Computed values

## cubic Rb4ClBr3 (Pm-3m), +2.4% uniaxial strain along [110], other dimensions held
PET-MAD-S 1.6+D3(BJ) (machine-learned potential) results
remark: without LO-TO splitting
highest-frequency Γ mode without LO–TO splitting: 107 cm^-1

## tetragonal AgPbTeF (P4/nmm), at 3 GPa
r2SCAN meta-GGA results
remark: without LO-TO splitting
highest-frequency Γ mode without LO–TO splitting: 245 cm^-1

## hexagonal rubidium cadmium chloride RbCdCl3 (P63/mmc), +0.75% biaxial strain in the (10-10) plane
HSE06 hybrid DFT results
remark: without LO-TO splitting
highest-frequency Γ mode without LO–TO splitting: 250 cm^-1

## monoclinic lead cadmium tin selenide PbCdSn2Se4 (C2/m)
r2SCAN meta-GGA results
remark: without LO-TO splitting
highest-frequency Γ mode without LO–TO splitting: 153 cm^-1

## tetragonal BeZnSnPbBi4 (I-4)
PET-OMat-S (machine-learned potential) results
remark: without LO-TO splitting
highest-frequency Γ mode without LO–TO splitting: 416 cm^-1

## Mg2SnTe2Se2 (P2), at 6 GPa
PET-OMat-S (machine-learned potential) results
remark: without LO-TO splitting
highest-frequency Γ mode without LO–TO splitting: 337 cm^-1

## tetragonal intermetallic MnAu2 (I4/mmm)
HISS results
remark: without LO-TO splitting
highest-frequency Γ mode without LO–TO splitting: 176 cm^-1

## Ga7NP6 (I-4m2)
DFT (PBEsol) results
remark: without LO-TO splitting
highest-frequency Γ mode without LO–TO splitting: 453 cm^-1

## CdSn2Te2Se (C2)
PET-OMat-S (machine-learned potential) results
remark: without LO-TO splitting
highest-frequency Γ mode without LO–TO splitting: 125 cm^-1

## monoclinic intermetallic Y2PdSn3 (Cm)
DFT (PBEsol) results
remark: without LO-TO splitting
highest-frequency Γ mode without LO–TO splitting: 212 cm^-1

## triclinic Cu2GaAlOSe3 (P1), on the lattice of Cu2InAlOSe3
r2SCAN meta-GGA results
remark: without LO-TO splitting
highest-frequency Γ mode without LO–TO splitting: 725 cm^-1

## hexagonal lithium silver selenide LiAgSe (P63/mmc)
PET-MAD-S 1.6 (machine-learned potential) results
remark: without LO-TO splitting
highest-frequency Γ mode without LO–TO splitting: 292 cm^-1

## tetragonal intermetallic ScNb2Mg (P4/mmm)
PET-OMat-S (machine-learned potential) results
remark: without LO-TO splitting
highest-frequency Γ mode without LO–TO splitting: 316 cm^-1

## SnSb (R3m), on the lattice of BiSb
SevenNet-0 (machine-learned potential) results
remark: without LO-TO splitting
highest-frequency Γ mode without LO–TO splitting: 106 cm^-1

## orthorhombic intermetallic WMoIrCo (Pmmm), on the lattice of WMoIrPt
r2SCAN meta-GGA results
remark: without LO-TO splitting
highest-frequency Γ mode without LO–TO splitting: 197 cm^-1

## ZrTiTa4Mo6 (C2/m), at 5 GPa
DFT (PBEsol) results
remark: without LO-TO splitting
highest-frequency Γ mode without LO–TO splitting: 267 cm^-1

## orthorhombic Sr5Se4Te (Immm), +1.2% uniaxial strain along [001]
DFT (PBEsol) results
remark: without LO-TO splitting
highest-frequency Γ mode without LO–TO splitting: 173 cm^-1

## cubic titanium palladium germanide TiPdGe (F-43m)
DFT (PBEsol) results
remark: without LO-TO splitting
highest-frequency Γ mode without LO–TO splitting: 250 cm^-1

## wurtzite HgTe
DFT (PBEsol) results
remark: without LO-TO splitting
highest-frequency Γ mode without LO–TO splitting: 136 cm^-1
observed: HgTe (zinc blende, F-43m): highest zone-centre phonon = 116 cm⁻¹ (film, 1.5 K, resonant Raman scattering)

## orthorhombic intermetallic Ag8CuNi (Cmmm), +3% biaxial strain in the (001) plane, other dimensions held
EAM (force field) results
remark: without LO-TO splitting
highest-frequency Γ mode without LO–TO splitting: 176 cm^-1

## orthorhombic intermetallic BaPtAu4 (Cmmm), at 4 GPa
DFT-LDA results
remark: without LO-TO splitting
highest-frequency Γ mode without LO–TO splitting: 210 cm^-1

## marcasite-type RuAs2 (Pnnm)
DFT (PBEsol) results
remark: without LO-TO splitting
highest-frequency Γ mode without LO–TO splitting: 306 cm^-1

## hexagonal indium bismuth oxide InBiO2 (P63/mmc)
HSE06 hybrid DFT results
remark: without LO-TO splitting
highest-frequency Γ mode without LO–TO splitting: 544 cm^-1

## rhombohedral actinium thallium selenide AcTlSe2 (R-3m)
PET-OMat-S (machine-learned potential) results
remark: without LO-TO splitting
highest-frequency Γ mode without LO–TO splitting: 135 cm^-1